LDA predicts that CaZnCu4 in P-6m2 has a formation enthalpy of -0.1 eV/atom.
LDA predicts that a (110) film of InAs (about 13 Å thick, with N for the outermost As) has a vacuum work function of 4.8 eV.
PET-OMat-S (machine-learned potential) predicts that a neutral vacant aluminum site (Va_{Al}) (next to 10 Al and 2 Co) in intermetallic CoAl₅ in P2/m (supercell of 36 atoms, under aluminum-rich conditions) has an E_f of 0.4 eV.
PET-OMAD-S (machine-learned potential) predicts that MgZnSi₂N₄ in Pc has a formation enthalpy of -1.1 eV/atom.
PBE+D3(BJ) predicts that a 2D sheet of monoclinic gallium(II) telluride in C2/m (1-layer slab) has a formation enthalpy of -0.2 eV/atom.
PBEsol gives tungsten molybdenum silicide (W₂MoSi₆) in C222 a formation enthalpy of -0.4 eV/atom.
PET-OMAD-S (machine-learned potential) predicts that a (101̄0)-oriented surface of ordered Hf₀.₅Zr₀.₅ in R3̄m (3.6 Å thick film) has an E_surf of 1.6 J/m2.
In experiments on TaS2 (P-3m1), the work function is 5.2 eV. optB88-vdW predicts that a 2D sheet of 1T-tantalum(IV) sulfide (N = 2 layers) has a vacuum work function of 5.3 eV.
Measurements on undoped ZrO2 (tetragonal, P42/nmc) find a band gap of 5.8 eV. RPBE gives a nitrogen substitutional on oxygen (N_{O}) in t-zirconium oxide (1 in every 16 substituted) a calculated largest Eg near the Fermi energy of 2.612 eV and a calculated E_gap (HOMO-LUMO) of 0.288 eV.
PBE gives a nitrogen substitutional on carbon (N_{C}) (next to 6 Ta) in ordered Ta₀.₈Nb₀.₂C in I4/mmm (dopant: N, 20%) a D(E) averaged from about 0.4 eV below to about 0.4 eV above EF of 0.343 states/eV per atom.
PET-OMat-S (machine-learned potential) gives Al3As2Sb in Imm2 a V/N of 26 Å^3/atom.
PBE predicts that WMo3N2 in Imm2 has a D(E) averaged from about 0.2 eV below to about 0.2 eV above EF of 0.553 states/eV per atom.
PBEsol gives a (010)-oriented surface of cesium potassium rubidium sulfide (Cs₂KRbS₆) in Cm (15.3 Å thick film) an E_surf of 0.2 J/m2.
PBE+D3(BJ) predicts that an antimony substitutional on selenium (Sb_{Se}) (site 5 of 7) in ordered SnS₀.₂₅Se₁.₇₅ in P3m1 (1 in every 21 substituted) has an a of 3.856 Å, a unit-cell parameter c of 23.28 Å, a ⟨d⟩ from the doped site to its 3 NNs of 2.951 Å and a relative change in volume per atom of -0.705 %.
MACE-MPA-0 (machine-learned potential) gives strontium titanium niobium oxide (Sr₂TiNbO₆) in P4/mmm a V/N of 13 Å^3/atom.
PBEsol predicts that intermetallic TaW₆ in C2/m has a minimum nearest-neighbour distance of 2.722 Å.
r²SCAN+D3(BJ) gives the (10-10) surface of Li2SnF6 in P-31m (8.7 Å film) a calculated Eg^dir of 6.583 eV.
r2SCAN predicts that the (11-20) surface of BaGa4Sn in P3m1 (4.8 Å film) (remark: doubtful: it includes the strain energy of another functional's geometry) has an E_surf of 0.4 J/m2.
PBEsol predicts that a (110)-oriented surface of rock-salt europium(II) oxide (3.5 Å thick film) has an E_surf of 0.9 J/m2.
r²SCAN+rVV10 predicts that a neutral vacant tungsten site (Va_{W}) in tantalum tungsten selenide (TaWSe₄) in P6̄m2 (24 atoms per supercell) (remark: doubtful) has a D(E) averaged from about 0.4 eV below to about 0.4 eV above EF of 0.667 states/eV per atom.
PBEsol predicts that a gallium substitutional on aluminum (Ga_{Al}) (site 2 of 2) in D022 zirconium trialuminide (1 in every 27 substituted) has a D(E) averaged from about 0.4 eV below to about 0.4 eV above EF of 0.357 states/eV per atom.
PBEsol gives a (100) slab of intermetallic TaGa₃ (about 10 Å thick, with cadmium in place of the outermost gallium) a mean NN distance of 2.730 Å, a thickness between the outermost atoms of 8.617 Å and a shortest interatomic distance between a substituted site and the remainder of the film of 2.905 Å.
LDA gives a neutral vacant boron site (Va_{B}) (site 1 of 2) in chromium iron boride (CrFeB₄) in P6̄m2 (24 atoms per supercell) (remark: doubtful) a total spin magnetic moment of the cell of 1.936 Bohr magnetons.
LDA predicts that a (110)-oriented surface of intermetallic MoCu₂Al in P4/mmm (5.9 Å thick film) (remark: doubtful: it includes the strain energy of another functional's geometry) has an E_surf of 2.2 J/m2.